Calculated properties

r2SCAN+rVV10 gives In3Te (Imm2) a R at λ = 450 nm of 69 %, a R at λ = 550 nm of 71 %, a R at λ = 633 nm of 65 % and a R at λ = 650 nm of 64 %.

r2SCAN with spin–orbit coupling gives CsTl2CaCl5 (Immm) a valence-band spin splitting Δv of 0.00 meV, a spin-splitting parameter α of the valence band of 0.00 eV Å, a conduction-band spin splitting of 0.00 meV and a conduction-band spin-splitting coefficient α of 0.00 eV Å.

r2SCAN gives NaBiCdO4 (Imma) a formation energy from the elements of -1.26 eV per atom.

r2SCAN+rVV10 predicts that Ca3Te2S (P-3m1) has an electron effective mass in the ab plane of 0.38 m_0 and an electron effective mass along the c axis of 0.41 m_0.

r2SCAN predicts that SrPd4Ge (C2/m) has a worst-axis resistivity scaling figure of merit ρ0 × λ of 23.4 ×10⁻¹⁶ Ω m².

r2SCAN+rVV10 predicts that C16H32CuN14O6 (P-1) has a formation energy from the elements of -0.29 eV per atom.

HSE06 gives ZnFe5O8 (I-4m2) a calculated energy gap of 0.64 eV.

r2SCAN predicts that Ba2CaMg9 (R-3m) has a σ_abs/V for a small spherical nanoparticle in water at λ = 400–700 nm of 22 μm²/μm³ and a σ_abs/V for a small spherical nanoparticle in water at λ = 700–1350 nm of 4.5 μm²/μm³.

r2SCAN gives La6PdAu (I4/mmm) a first-neighbor distance r(La–Au) of 3.21 Å, a first-neighbor distance r(La–Pd) of 3.21 Å and a shortest La–La bond length of 3.38 Å.

r2SCAN gives SmPdIn (P-62m) a σ_abs/V for a small spherical nanoparticle in water at λ = 400–700 nm of 16 μm²/μm³ and a σ_abs/V for a small spherical nanoparticle in water at λ = 700–1350 nm of 6.4 μm²/μm³.

r2SCAN predicts that MgIr5 (R32) has a mean Bader basin volume V_Bader of Mg of 4.6 Å³ and a mean Bader basin volume V_Bader of Ir of 16.3 Å³.

r2SCAN+rVV10 gives C10H10F2N6O6 (P21/c) a volume of 8.9 Å³/atom. Experiment gives it a volume of 9.26 Å³/atom (100 K, diffraction).

r2SCAN predicts that Ba7Ge3N2 (Cmmm) has a solar absorptivity of the opaque material of 60 %, a visible transmittance T_vis at a film thickness of 10 nm of 33 %, a spectral width of the indefinite-permittivity range of 0.00 eV and an average interband ε₂ between 800 and 2500 nm of 8.7.

r2SCAN+rVV10 predicts that Rb2GeSb2 (Ibam) has a first-neighbor distance r(Ge–Sb) of 2.67 Å and a first-neighbor distance r(Rb–Ge) of 3.68 Å.

r2SCAN+U predicts that RbBaUBr6 (P-31c) has a U local moment of 2.79 μ_B.

r2SCAN+U gives NaCuGaF6 (C2/c) an electric field gradient Vzz at Na of 0.50 ×10²¹ V/m², a quadrupole asymmetry parameter for sodium of 0.41, a magnitude of CQ(Na) of 1.26 MHz, a highest Na NQR frequency of 0.647 MHz, an electric field gradient Vzz at Cu of 29.9 ×10²¹ V/m² and a quadrupole asymmetry parameter for copper of 0.07.

r2SCAN+U gives Cu4O(PO4)2 (P-1) a magnetization M of 0.00 μ_B/atom.

r2SCAN predicts that V4Mo5Cr (P4/mmm) has an electric field gradient Vzz at Cr of -1.02 ×10²¹ V/m², a quadrupole asymmetry parameter for chromium of 0.00, a magnitude of CQ(Cr) of 3.70 MHz and a highest Cr NQR frequency of 1.85 MHz.

r2SCAN+U predicts that NaMgMn2O4 (P-1) has a first-neighbor distance r(Mn–O) of 1.93 Å, a first-neighbor distance r(Mg–O) of 2.09 Å and a first-neighbor distance r(Na–O) of 2.29 Å.

r2SCAN with spin–orbit coupling gives Pb2As3O6Cl (Pnma) a r2SCAN band gap with spin-orbit coupling of 3.55 eV.

r2SCAN predicts that BaPd3As2 (C2/m) has a R at λ = 450 nm of 42 %, a R at λ = 550 nm of 46 %, a R at λ = 633 nm of 51 % and a R at λ = 650 nm of 52 %.

r2SCAN gives Ir2Zn3Al8 (Cmmm) a worst-axis resistivity scaling figure of merit ρ0 × λ of 17.9 ×10⁻¹⁶ Ω m².

r2SCAN predicts that BaPdSn2Si (I4mm) has a first-neighbor distance r(Pd–Si) of 2.41 Å, a first-neighbor distance r(Pd–Sn) of 2.73 Å and a first-neighbor distance r(Ba–Si) of 3.50 Å.

r2SCAN predicts that Sc3Fe4Ge4 (Immm) has a plasma frequency ωp of 1.81 eV, a vF,rms of 1.70 ×10⁵ m/s, a ρ·λ of 27.3 ×10⁻¹⁶ Ω m², an ωp,min of 1.53 eV, a maximum plasma frequency of 2.16 eV and an electrical resistivity times electron mean free path (ρ·λ) for transport along the best axis of 20.2 ×10⁻¹⁶ Ω m².